{"formula": "PbNbO₃", "sg": "Pm-3m", "xc": "HSE06", "remark": "doubtful: it includes the strain energy of another functional's geometry", "E_form [eV per atom]": -2.0}
{"formula": "ZrRuMnAl", "sg": "F-43m", "case": "+1.6% uniaxial strain along [001]", "xc": "LDA", "mean atomic volume [A^3/atom]": 14}
{"formula": "Sc4RuIr", "sg": "I422", "case": "at 4 GPa", "xc": "rev-vdW-DF2", "DOS within ~0.2 eV of EF [states/eV per atom]": 1.016}
{"formula": "CoCuAl₅", "sg": "R3m", "xc": "r2SCAN", "DOS within ~0.2 eV of EF [states/eV per atom]": 0.353, "spin polarisation of the electronic states near the Fermi level [%]": -23.86, "maximum local spin moment [μB]": 1.041}
{"formula": "bismuth monotelluride", "sg": "F-43m", "observed": "BiTe (P-3m1): volume 33.94 Å³/atom (diffraction)", "xc": "MS1", "mean atomic volume [A^3/atom]": 45}
{"formula": "TiWPtCu", "sg": "Pm", "xc": "r2SCAN", "E_form [eV per atom]": -0.2}
{"formula": "Sc4CoAg3", "sg": "P4/mmm", "case": "+3.6% uniaxial strain along [001]", "xc": "PBEsol", "mean atomic volume [A^3/atom]": 18}
{"formula": "MgTiZnGa", "sg": "Pmmm", "xc": "rMS-RPBEl", "E_form [eV per atom]": -0.3}
{"formula": "3R graphite (carbon)", "case": "+1% strain along the [11-20] axis, no transverse cell relaxation", "observed": "unstrained C (diamond, Fd-3m): refractive index 2.42 (at 514.5 nm)", "xc": "rev-vdW-DF2", "reflectivity at 589 nm [%]": 28.22, "index of refraction at 589 nm": 2.578, "extinction coefficient k at 589 nm": 1.250, "index of refraction at 193 nm": 0.961, "extinction coefficient k at 193 nm": 0.400}
{"formula": "CsTaBr3", "sg": "P63/mmc", "xc": "PBEsol", "wavenumber of the lowest-lying optical phonon at the Brillouin zone centre (negative if imaginary) [1/cm]": -205.1}
{"formula": "C14H16N2Se6", "sg": "P-1", "case": "at 4 GPa", "xc": "PET-OMat-S+D3(BJ) (machine-learned potential)", "mean atomic volume [A^3/atom]": 10}
{"formula": "CoIn₄", "sg": "Im-3m", "xc": "PBEsol", "total magnetic moment per atom [μB per atom]": 0.0}
{"formula": "tetragonal trilead tetraoxide", "case": "-3.6% [110] uniaxial strain", "xc": "HSE06", "calculated Eg (direct) [eV]": 2.072}
{"formula": "beryllium selenide", "sg": "P-3m1", "xc": "r2SCAN+rVV10", "elastic modulus C33 [GPa]": 33.73, "elastic modulus C44 [GPa]": 5.60, "νH": 0.258}
{"formula": "LuVPO", "sg": "Pmma", "case": "(100) biaxial strain, ε = +2%", "xc": "HSE06", "maximum local spin moment [μB]": 2.177, "E_strain [meV atom⁻¹]": 10.38, "average of the two in-plane principal stresses (tension taken as positive) [GPa]": 4.655}
{"formula": "Ir₇Al₃", "sg": "C2/m", "case": "(010) biaxial strain, ε = +1%", "xc": "optB88-vdW", "calculated energy gap [eV]": 0.0}
{"formula": "MgAg₂TeSe₄", "sg": "P2/m", "xc": "PET-OMAD-S (machine-learned potential)", "energy relative to the Imma ordering with 46% unlike pairs [meV atom⁻¹]": -0.113}
{"formula": "Eu6Pt2Au", "sg": "P-31m", "xc": "PET-OMat-S (machine-learned potential)", "E_form [eV per atom]": -0.7}
{"formula": "Sn6H18F2N2Pd", "sg": "C2/m", "xc": "r2SCANh", "calculated energy gap [eV]": 3.5}
{"formula": "PbH₃BrClF", "sg": "Pnma", "xc": "r2SCAN+D3(BJ)", "unit-cell parameter a [Å]": 10.60, "unit cell dimension b [Å]": 6.947, "c-axis lattice parameter [Å]": 7.989, "ρ_calc [g/cc]": 3.890, "mean nearest-neighbour distance [Å]": 1.929, "shortest H–X distance (X in the first shell) [Å]": 1.735}
{"formula": "LuCo3CuC", "sg": "P6/mmm", "case": "-0.8% uniaxial strain along [0001]", "xc": "TASK", "DOS within ~0.4 eV of EF [states/eV per atom]": 0.864}
{"formula": "CoTeBr", "sg": "P21/m", "xc": "rev-vdW-DF2", "remark": "doubtful", "electron effective mass [m0]": 0.45}
{"formula": "nickel monosilicide", "sg": "C2/c", "observed": "NiSi (Pnma): formation enthalpy -20.6 kcal/mol, or -0.447 eV/atom (298 K)", "xc": "LAK", "remark": "doubtful: it includes the strain energy of another functional's geometry", "E_form [eV per atom]": -0.2}
{"formula": "thiocarbamide", "sg": "P-42₁m", "xc": "rMGGAC", "calculated Eg (direct) [eV]": 4.730}